First-principles data

With r²SCAN, we obtain for lonsdaleite germanium a volume of 23 Å³ per atom. Experiment gives Ge (Fd-3m) a volume of 22.63 Å³/atom (298 K, diffraction).
Calculations on MgSn5O6 (space group P4mm) with rev-vdW-DF2 yield a volume of 18 Å³ per atom.
Calculations on ordered HgSe$_{0.5}$Te$_{0.5}$ (space group P3m1) (under uniaxial strain of +1.2% in the [11$\bar{2}$0] direction) with PET-OMAD-S (machine-learned potential) yield a volume of 32 Å³ per atom.
Calculations on LaFePS (space group P4/nmm) with GGA-PBEsol yield a volume of 18 Å³ per atom.